## Bi2SeTe2, sheet, biaxially strained in plane by +1.6%
SCAN results
mean electron mass: 0.09 m_e

## orthorhombic MgF2 (magnesium fluoride) (Imma, No. 74), initialized in the C2/m phase
HSE06@PBE results
theoretical smallest direct gap: 8.635 eV
lab value: MgF2 (P42/mnm): optical gap 11.8 eV (single crystal, approximate one-photon absorption edge)

## monoclinic MoPtSi4Ti2 (Pm, No. 6)
PET-OMAD-S (machine-learned potential) results
shear modulus (Hill average): 55.32 GPa
Young's modulus (Hill average): 149.2 GPa
Poisson's ratio (Hill average): 0.348
longitudinal speed of sound in a polycrystal: 5.730 km/s
transverse speed of sound in a polycrystal: 2.767 km/s
elastic Debye temperature: 381.2 K

## CuMn2SbSe4 (Cm)
LDA results
net moment: 0.00 μB/atom

## monoclinic MgTe3Zn2 (Cm, No. 8), +3% uniaxial strain parallel to [100]
PBEsol results
remark: without LO-TO splitting
top optical phonon: 277 cm-1

## rhombohedral NaS3Ta (R3c, No. 161)
PBEsol results
theoretical smallest direct gap: 0.786 eV

## trigonal AuCuSbSn (P3m1, No. 156), in the AuCuSnBi lattice
PBE results
resistivity times mean free path, ρλ (along c): 14.38 10⁻¹⁶ Ω m²

## monoclinic AlInN5Sc3 (Cm, No. 8)
r2SCAN results
energy of formation: -1.53 eV/atom

## wurtzite gallium nitride (P6_3mc, No. 186)
SCAN results
volume: 11.7 Å³/atom
lab value: volume 11.52 Å³/atom (diffraction)

## Li4CoAuIn2 (R3m), on the lattice of Li4CoCuIn2
PBEsol results
density of states within about 0.2 eV of the Fermi level: 0.484 states/eV per atom

## orthorhombic BaO6PbSn2 (Amm2, No. 38), ε_biax = +1% in the (001) plane
HSE06@PBE results
theoretical band gap: 2.05 eV

## orthorhombic AuIn (Cmmm, No. 65), pressurized to 6 GPa
LDA results
volume: 18.5 Å³/atom

## Sn4SiGe3 (P3m1)
AM05 results
remark: doubtful: it includes the strain energy of another functional's geometry
energy of formation: 0.07 eV/atom

## orthorhombic KO6ScTi2 (Amm2, No. 38)
LAK results
hole mass (harmonic mean over directions): 1.649 m_e

## tetragonal Al3GaN4 (P-4m2, No. 115), pressurized to 5 GPa
r2SCAN results
volume: 10.4 Å³/atom

## Sn3SSe2 (Immm)
r2SCAN results
volume: 26.4 Å³/atom

## orthorhombic AsIn8P7 (Fmm2, No. 42), ε_biax = +1% in the (001) plane
PBEsol results
energy relative to the unstrained cell: 1.362 meV/atom
mean in-plane stress, positive in tension: 0.840 GPa

## wurtzite aluminum arsenide (P6_3mc, No. 186), +3% (0001) biaxial strain, out-of-plane dimension fixed
revPBE+D3(BJ) results
energy relative to the unstrained cell: 22.26 meV/atom
mean in-plane stress, positive in tension: 5.044 GPa

## Na2AgBi3S6 (C2/m), +1% biaxial strain in the (001) plane
PBE results
remark: doubtful
hole mass (harmonic mean over directions): 0.513 m_e

## NaAg4Bi2 (R-3m), on the lattice of NaAg4Sb2
PBE+D3(BJ) results
density of states within about 0.2 eV of the Fermi level: 0.284 states/eV per atom

## hexagonal GST-147 (P-3m1, No. 164), ε_biax = -1.2% in the (0001) plane
LDA results
theoretical band gap: 0.26 eV
lab value: GeSb4Te7 (amorphous): optical gap 0.5 eV (film, optical transmission)

## tetragonal Ba3S6Y2 (I4/mmm, No. 139), under +2.25% shear between [100] and [001]
PBE results
energy relative to the unstrained cell: 0.505 meV/atom
shear stress: 0.237 GPa

## tetragonal CdMnO2 (P4/mmm, No. 123)
PBE results
remark: not the ground state
density of states within about 0.2 eV of the Fermi level: 0.106 states/eV per atom
spin polarisation near the Fermi level: 85.75 %
largest spin moment on one atom: 4.489 μB

## tetragonal NbO6RuSr2 (P4/mmm, No. 123)
MACE-MPA-0 (machine-learned potential) results
volume: 13.3 Å³/atom